tetragonal ordered Sc0.5In0.5N (space group P4/mmm) by rSCAN → calculated direct band gap 1.483 eV
tetragonal chromium tantalum nitride (CrTaN2) (space group P4/mmm), alternating spin-up and spin-down (110) planes by PBE → magnetic moment 0.00 μB per atom
orthorhombic ordered W0.6Mo0.4Si2 (space group Fmmm), +4.5% strain along [100], no Poisson relaxation by PBEsol → average nearest-neighbor distance 2.585 Å, shortest Mo nearest-neighbour distance 2.595 Å, d_max from Mo to its first coordination shell 2.692 Å
RbLuS2 (space group R-3m), on the lattice of CsLuS2 by PBE (remark: without LO-TO splitting) → top zone-centre optical mode 258 cm^-1
monoclinic Mg2SnGeO6 (space group Cm), (100) plane strained biaxially by -1.5% by HSE06@PBE → calculated bandgap 2.09 eV
tetragonal Cu2GePAs (space group P4mm) by LDA (remark: doubtful: it includes the strain energy of another functional's geometry) → E_f 0.19 eV per atom
muriate of potash (KCl) by PBEsol (remark: without LO-TO splitting) → top zone-centre optical mode 139 cm^-1; vs observed: highest zone-centre phonon = 145.4 cm⁻¹
orthorhombic intermetallic CoAg (space group Cmmm) by LDA → magnetic moment 0.83 μB per atom
cubic platinum monosilicide (PtSi) (space group Pm-3m) by LDA (VWN) (remark: doubtful: it includes the strain energy of another functional's geometry) → relative energy vs. the Pnma polymorph 467.5 meV/atom
rhombohedral rhodium telluride (Rh3Te8) (space group R-3), uniaxially strained by -2.25% along [1-100] by PBE → density of states within about 0.4 eV of the Fermi energy 0.337 states/eV per atom
cubic MgPb2TeO6 (space group Fm-3m), (001) plane strained biaxially by +0.75% by PET-OMAD-S (machine-learned potential) → atomic volume 13.1 A^3/atom; vs observed: unstrained MgPb2TeO6 (Fm-3m): volume = 12.79 Å³/atom (diffraction)
tetragonal magnesium tin oxide (MgSnO2) (space group P4_2mc) by r2SCAN → ρ 4.090 g cm⁻³, average nearest-neighbor distance 2.041 Å, lattice parameter a 5.475 Å
Si2CGe (space group Cm) by PW91 (remark: doubtful: it includes the strain energy of another functional's geometry) → E_f 0.24 eV per atom
cubic intermetallic Nb6InPb (space group Pm-3), (001) plane strained biaxially by +3% by revPBE → density of states within about 0.2 eV of the Fermi energy 1.317 states/eV per atom
tetragonal AlBN2 (space group P-4m2), (110) plane strained biaxially by +1% by RPBE+D3 → calculated direct band gap 3.127 eV
tetragonal zirconium(IV) oxide (ZrO2) (space group I4_1/amd), at the lattice parameters of TiO2 by PBEsol (remark: without LO-TO splitting) → top zone-centre optical mode 884 cm^-1; vs observed: unstrained ZrO2 (monoclinic, P21/c): highest zone-centre phonon = 757 cm⁻¹ (highest Raman-active mode, Raman spectroscopy)
K2NiF4-type Ba2RuO4 (space group I4/mmm), uniaxially strained by -2% along [100] by PBEsol → density of states within about 0.2 eV of the Fermi energy 0.526 states/eV per atom, strain energy per atom 1.773 meV/atom, applied uniaxial stress (σ > 0 for tension) -2.281 GPa
RhTe2 (space group P-3m1), on the lattice of CoTe2 by r2SCAN+rVV10 → density of states within about 0.2 eV of the Fermi energy 0.468 states/eV per atom, average Fermi velocity 7.299 10⁵ m/s
SrRuO3 (space group I4/mcm) by LAK → magnetic moment 0.40 μB per atom; vs observed: SrRuO3 (orthorhombic perovskite, Pnma): saturation moment per atom = 0.32 μB (single crystal, magnetization)
tetragonal ordered Hf0.5Zr0.5N (space group P4/mmm) by SevenNet-l3i5 (machine-learned potential) → E_f -1.75 eV per atom
monoclinic Ba2H6CoO6 (space group P2_1/c) by r2SCAN → largest atomic spin magnetic moment 2.528 μB
orthorhombic intermetallic IrCo5 (space group Cmmm), uniaxially strained by -2% along [100] by MACE-MPA-0 (machine-learned potential) → strain energy per atom 3.103 meV/atom, applied uniaxial stress (σ > 0 for tension) -4.088 GPa
4H-SiC (space group P63mc), +4.5% biaxial strain in the (0001) plane by PBEsol → atomic volume 11.3 A^3/atom; vs observed: unstrained SiC (R3m): volume = 10.36 Å³/atom (diffraction)
SbVSe4, sheet, +0.8% uniaxial strain in its plane, at right angles to a shortest lattice vector by HSEsol → largest atomic spin magnetic moment 1.677 μB